DFT results

Within PBE+D3(BJ), In3GaTeSe3 (space group No. 156) ((0001) plane strained biaxially by +1.2%) is found to have a cell length a of 4.077 Å, a c of 33.15 Å, a mass density of 5.418 g cm⁻³, an average nearest-neighbour interatomic distance of 2.662 Å, a minimum distance from Te to its nearest neighbors of 2.799 Å and a maximum first-shell bond length around tellurium of 2.801 Å.
LuScSi2O7 (space group C2) (C2 order with 100% unlike pairs) was studied in r²SCAN, where its cell length a equals 6.653 Å, its b lattice parameter equals 8.658 Å, its c equals 4.700 Å, its mass density equals 4.868 g cm⁻³ and its average nearest-neighbour interatomic distance equals 1.723 Å.
ordered Si0.5Sn0.5 (space group No. 44) ((001) plane strained biaxially by -1.2%) was studied in GGA-PBE, where its cell length a equals 4.197 Å, its b lattice parameter equals 4.246 Å, its c equals 18.45 Å, its mass density equals 4.449 g cm⁻³, its average nearest-neighbour interatomic distance equals 2.555 Å and its minimum distance from Si to its nearest neighbors equals 2.449 Å.
Within rev-vdW-DF2, Fe2PCl (space group No. 99) (uniaxially strained by +1% along [110]) is found to have a cell length a of 3.457 Å, a c of 5.640 Å, a mass density of 4.389 g cm⁻³, an average nearest-neighbour interatomic distance of 2.312 Å, a minimum distance from P to its nearest neighbors of 2.282 Å and a maximum first-shell bond length around phosphorus of 2.282 Å.
TaVN2 (space group P4/mmm) (at 2.5 GPa) was studied in GGA-PBEsol, where its cell length a equals 3.007 Å, its c equals 4.240 Å, its mass density equals 11.26 g cm⁻³, its average nearest-neighbour interatomic distance equals 2.120 Å, its minimum distance from Ta to its nearest neighbors equals 2.120 Å and its maximum first-shell bond length around tantalum equals 2.126 Å.
In the lab, SiO2 (C2221) shows a = 5.034, b = 8.755, c = 8.212 Å (diffraction, on the paper's own axes). In the lab, unstrained SiO2 (α-tridymite, C2221) shows a density of 2.26 g/cm³ (natural mineral). orthorhombic tridymite (SiO2) (space group No. 20) (uniaxially strained by -4.5% along [010]) was studied in GGA-PBE, where its cell length a equals 5.071 Å, its b lattice parameter equals 8.521 Å, its c equals 8.589 Å, its mass density equals 2.150 g cm⁻³, its average nearest-neighbour interatomic distance equals 1.620 Å and its minimum distance from Si to its nearest neighbors equals 1.615 Å.
Ga3Al3N4As2 (space group No. 25) (uniaxially strained by +1% along [010]) was studied in r²SCAN, where its cell length a equals 3.408 Å, its b lattice parameter equals 3.498 Å, its c equals 14.29 Å, its mass density equals 4.836 g cm⁻³, its average nearest-neighbour interatomic distance equals 2.033 Å and its minimum distance from As to its nearest neighbors equals 2.343 Å.
Within GGA-PBE, WMo (space group Cmmm) is found to have a cell length a of 3.175 Å, a b lattice parameter of 4.486 Å, a c of 13.47 Å, a mass density of 14.54 g cm⁻³, an average nearest-neighbour interatomic distance of 2.743 Å and a minimum distance from Mo to its nearest neighbors of 2.739 Å.